Calculations on Pd5S in C2/m, monoclinic with WC yield a volume of 14.5 A^3/atom.

Calculations on C14H12N2O4 in P-1 (-0.8% biaxial strain in the (001) plane) with rVV10 yield a volume of 9.2 A^3/atom. Experiment gives unstrained C14H12N2O4 (P-1) a volume of 9.71 Å³/atom (173 K, diffraction).